First-principles data

With LDA, we obtain for AlGaIn₄N₃P₃ (#156) a volume of 18.0 Å³/atom. With GGA-PBE, we obtain for TaNbN2 (Pmm2) a density of states within about 0.2 eV of the Fermi level of 0.058 states/eV per atom. With GGA-PBEsol, we obtain for In₅N₂P₃ (#44) (under uniaxial strain of -0.75% in the [100] direction) an energy relative to the unstrained cell of 0.409 meV/atom and a uniaxial stress, positive in tension of -0.775 GPa. Calculations on NaPb (#166) with GGA-PBE yield a density of states within about 0.2 eV of the Fermi level of 0.598 states/eV per atom and a mean Fermi velocity of 7.614 10⁵ m/s. With SevenNet-0 (machine-learned potential), we obtain for LaBiAl2O6 (R32) an energy of formation of -2.71 eV/atom. Calculations on Li₃Pb (#225) with r²SCAN yield a volume of 18.7 Å³/atom. Experiment gives it a volume of 18.69 Å³/atom (diffraction). With GGA-PBEsol, we obtain for niobium phosphide (#187) a density of states within about 0.2 eV of the Fermi level of 0.255 states/eV per atom. With GGA-PBE, we obtain for KTO (#221) (under biaxial strain of -1% in the (001) plane) an energy relative to the unstrained cell of 4.170 meV/atom and a mean in-plane stress, positive in tension of -4.927 GPa. With PBE0@PBE, we obtain for LiS₂Sb (#166) (under uniaxial strain of -1% in the [112̄0] direction) a calculated smallest direct gap of 2.029 eV. Calculations on Hf2Ti6CN3 (C2/m) (-1.5% uniaxial strain along [100]) with r²SCAN yield a lattice constant a of 9.987 Å, a lattice constant b of 6.236 Å, a lattice constant c of 5.104 Å, a density of 7.301 g/cm³, a mean distance to the nearest neighbour of 2.110 Å and a shortest distance from Ti to its first shell of neighbours of 2.088 Å. With PET-OMat-S (machine-learned potential), we obtain for Ta3Te4 (C2/m) a bulk modulus of 75 GPa. With MACE-MPA-0+D3(BJ) (machine-learned potential), we obtain for wurtzite mercuric selenide (#186) a shear modulus (Hill average) of 9.63 GPa, a Young's modulus (Hill average) of 26.92 GPa, an elastic constant C11 of 56.52 GPa, an elastic constant C12 of 41.20 GPa, an elastic constant C13 of 32.50 GPa and an elastic constant C33 of 72.41 GPa. Experimentally, HgSe (F-43m) has a shear modulus of 14.8 GPa (isotropic average of measured elastic constants). Calculations on TiTa2CN2 (P-6m2) with GGA-PBEsol (remark: doubtful) yield a density of states within about 0.2 eV of the Fermi level of 0.583 states/eV per atom and a largest spin moment on one atom of 0.429 μB. With GGA-PBE, we obtain for Pb₂Pt (#140) a density of states within about 0.2 eV of the Fermi level of 0.536 states/eV per atom. Calculations on cesium tin(IV) bromide (#225) with rVV10 yield a mean electron mass of 0.27 m_e. With GGA-PBEsol, we obtain for Ge5Si3 (P3m1) (-0.8% uniaxial strain along [11-20]) a mean transverse strain of 0.160 %. Calculations on silicon carbide (#187) with r²SCAN yield an energy of formation of 1.11 eV/atom. In experiments on SiC (cubic, F-43m), the formation enthalpy is -66.9 kJ/mol (298 K). With PET-MAD-S 1.6 (machine-learned potential), we obtain for As₄In₅P (#160) (remark: without LO-TO splitting) a top optical phonon of 312 cm-1. Calculations on AlFeO₃ (#155) (4 GPa) with r2SCAN+rVV10 yield a calculated smallest direct gap of 1.916 eV. With GGA-PBEsol, we obtain for perovskite potassium magnesium trifluoride (#221) a density of 3.153 g/cm³, a mean distance to the nearest neighbour of 2.159 Å, a lattice constant a of 3.988 Å and a mean distance from the Mg site to its 6 nearest neighbours of 1.994 Å. In experiments on it, the density is 3.15 g/cm³ (perovskite, single crystal, 293 K, bulk density) and a = 3.986 Å (diffraction). Calculations on CdHgS2 (R3m) (+1% uniaxial strain along [11-20], other dimensions held) with PET-MAD-S 1.6 (machine-learned potential) yield an energy relative to the unstrained cell of 0.720 meV/atom and a uniaxial stress, positive in tension of 0.841 GPa. With WC, we obtain for AgCdMg₂ (#225) (2 GPa) a calculated band gap of 0.00 eV. With GGA-PBE, we obtain for GeO₈Sn₃ (#8) (constrained to the Ti₃GeO₈ lattice) a mean distance to the nearest neighbour of 1.891 Å and a mean distance from the Sn site to its first shell of neighbours of 1.995 Å. Calculations on H₃LuO₃ (#173) (under biaxial strain of -1.5% in the (112̄0) plane) with PET-MAD-S 1.6 (machine-learned potential) yield a volume of 8.0 Å³/atom. With optB88-vdW, we obtain for Mo₃Se₃Te₅Ti (#156) (+3% biaxial strain parallel to (0001), zero out-of-plane strain) a density of states within about 0.4 eV of the Fermi level of 0.273 states/eV per atom. Calculations on N₈Si₃Zr₃ (#146) (under biaxial strain of +2.4% in the (0001) plane) with GGA-PBEsol yield a hole mass (harmonic mean over directions) of 2.068 m_e, an energy relative to the unstrained cell of 11.13 meV/atom and a mean in-plane stress, positive in tension of 6.286 GPa. With GGA-PBE, we obtain for CoGa₃ (#136) a lattice constant a of 6.274 Å, a lattice constant c of 6.486 Å, a density of 6.975 g/cm³ and a mean distance to the nearest neighbour of 2.379 Å. When it is measured, a = 6.23, c = 6.431 Å. With PET-MAD-S 1.6 (machine-learned potential), we obtain for Ta2CuAl (Pmmm) a volume of 15.5 Å³/atom. Calculations on GaInO₆Y₂ (#187) (constrained to the Bi₂InGaO₆ lattice) with HSE06@PBE yield a calculated band gap of 3.11 eV. With MACE-MPA-0 (machine-learned potential), we obtain for Nb₅W (#10) an energy of formation of -0.01 eV/atom. With MACE-MPA-0 (machine-learned potential), we obtain for scandium niobate (#65) a lowest optical phonon at the zone centre (negative if imaginary) of -143.6 cm⁻¹. With B3LYP, we obtain for Al₂AsP (#160) a calculated smallest direct gap of 3.509 eV.